DFT results

- MgCdZn2Se4 (space group Pm): DFT (PBEsol) (remark: doubtful) static dielectric constant 9.9
- MoSSe (space group #164), -4.5% biaxial strain in the (0001) plane, other dimensions held: GFN1-xTB (tight binding) (remark: doubtful: it relaxed to a cell whose proportions differ from the given one's by over 8%; without LO-TO splitting) highest zone-center phonon 388 cm⁻¹; vs observed: MoSSe (Janus 2H-type monolayer, P3m1): highest zone-centre phonon 441 cm⁻¹ (monolayer, 298 K, Raman)
- epsilon-FeSi, +1.6% biaxial strain in the (001) plane, other dimensions held: DFT (r2SCAN) lowest optical phonon at the zone centre (negative if imaginary) 220.6 cm⁻¹
- CdBi₂ (space group #98): PET-MAD-S 1.6 (machine-learned potential) lowest optical phonon at the zone centre (negative if imaginary) 23.13 cm⁻¹
- ordered Mo₀.₅W₀.₅S₂, sheet: DFT (PBEsol) calculated band gap 1.81 eV
- YSc2GaN4 (space group P4mm): DFT (PBE) (remark: without LO-TO splitting) highest zone-center phonon 597 cm⁻¹
- SnGeSi2O8 (space group C2): MACE-MPA-0 (machine-learned potential) lowest optical phonon at the zone centre (negative if imaginary) 57.92 cm⁻¹
- ordered Na₀.₅Li₀.₅Ta₀.₅Nb₀.₅O₃ (space group #5), +1% biaxial strain in the (100) plane: DFT (PBE) (remark: doubtful) electron effective mass 3.17 electron masses
- InPO₄ (space group #62), +2.4% uniaxial strain along [010]: DFT (LDA) volume 12.3 Å³ per atom; vs observed: unstrained InPO4 (Cmcm): volume 11.75 Å³/atom (diffraction)
- wurtzite CdSe, started as Cmc21: DFT (PBE) energy relative to the wurtzite structure 0.00 meV/atom
- RbScRu₂O₆ (space group #123): optB86b-vdW density of states within about 0.2 eV of the Fermi level 0.596 states/eV per atom
- MgHfN2 (space group I-42d): MACE-MPA-0 (machine-learned potential) formation energy -1.36 eV per atom
- BiSbSeTe₂, sheet, +1.5% biaxial strain in its plane: DFT (PBEsol) electron effective mass 0.09 electron masses
- Au₅CuSn₂ (space group #25): DFT (PBEsol) density of states within about 0.2 eV of the Fermi level 0.296 states/eV per atom
- DyTaO4 (space group P2/c): hybrid DFT (HSE06) (remark: not the ground state) magnetic moment 0.83 μB per atom
- wurtzite SiC: DFT (PBE) lowest optical phonon at the zone centre (negative if imaginary) 265.9 cm⁻¹
- TiWRu₂ (space group #123), -1.5% biaxial strain in the (001) plane: DFT (PBEsol) lattice constant a 2.913 Å, lattice constant c 6.666 Å, density 12.74 g/cm³, mean distance to the nearest neighbour 2.615 Å, shortest distance from W to its first shell of neighbours 2.723 Å, longest distance from W to its first shell of neighbours 3.333 Å
- ScGe₂SbTe₅ (space group #156): rev-vdW-DF2 volume 29.1 Å³ per atom
- B2 KBr: PET-OMat-S (machine-learned potential) energy relative to the rocksalt structure 72.05 meV/atom
- ordered Ba₀.₅Sr₀.₅ZrO₃ (space group #123): MACE-MPA-0 (machine-learned potential) volume 15.1 Å³ per atom
- CrVO₄ (space group #113), +2.4% biaxial strain in the (100) plane: DFT (PBE) volume 10.1 Å³ per atom; vs observed: unstrained CrVO4 (Cmcm): volume 11.38 Å³/atom (diffraction)
- Ba2ZrTiO6 (space group P4/mmm), +2% biaxial strain in the (100) plane: DFT (PBE) lattice constant c 4.243 Å, density 5.822 g/cm³, mean distance to the nearest neighbour 2.216 Å, shortest distance from Ti to its first shell of neighbours 2.007 Å, longest distance from Ti to its first shell of neighbours 2.121 Å, strain normal to the (100) plane -1.174 %
- beta-Ag₂Te (space group #14), -4.5% biaxial strain in the (010) plane: DFT (PBEsol) lattice constant a 7.480 Å, lattice constant b 4.668 Å, lattice constant c 8.580 Å, density 9.014 g/cm³, mean distance to the nearest neighbour 2.723 Å, shortest distance from Ag to its first shell of neighbours 2.715 Å; vs observed: Ag2Te (monoclinic beta phase, P21/c): a = 8.162, b = 4.467, c = 8.973 Å (P21/c setting, on the paper's own axes); unstrained Ag2Te (hessite, P21/c): density 8.5 g/cm³
- CoAgCu (space group #156), +4.5% shear strain between [11-20] and [0001]: PET-OMat-S (machine-learned potential) energy relative to the unstrained cell 3.175 meV/atom, shear stress 1.654 GPa
- SnZrO₃ (space group #221), at 5 GPa: BLYP lowest optical phonon at the zone centre (negative if imaginary) -174.2 cm⁻¹
- ordered Ga₀.₂Al₀.₈P (space group #160), +1% biaxial strain in the (0001) plane: DFT (PBEsol) hole mass (harmonic mean over directions) 0.319 m_e, energy relative to the unstrained cell 2.302 meV/atom, mean in-plane stress, positive in tension 1.834 GPa
- wurtzite InN (space group #186), at 3 GPa: DFT (PBEsol) change in volume -2.079 %
- ordered Zr₀.₅Ti₀.₅Se₂ (space group #115): DFT (PBE) (remark: doubtful: the gap is so narrow that the bands may be crossed or inverted) calculated band gap 0.05 eV
- Ba₂AgAuP₂ (space group #187): DFT (LDA) (remark: doubtful) density of states within about 0.2 eV of the Fermi level 0.077 states/eV per atom
- SnGeCS (space group #160): PET-OMAD-S (machine-learned potential) volume 18.9 Å³ per atom
- Pb2ZrTiO6 (space group Pmm2): SCAN (remark: doubtful) hole mass (harmonic mean over directions) 0.538 m_e
- TiSn₂S₆, sheet, -0.75% biaxial strain in its plane: DFT (LDA) electron affinity 5.99 eV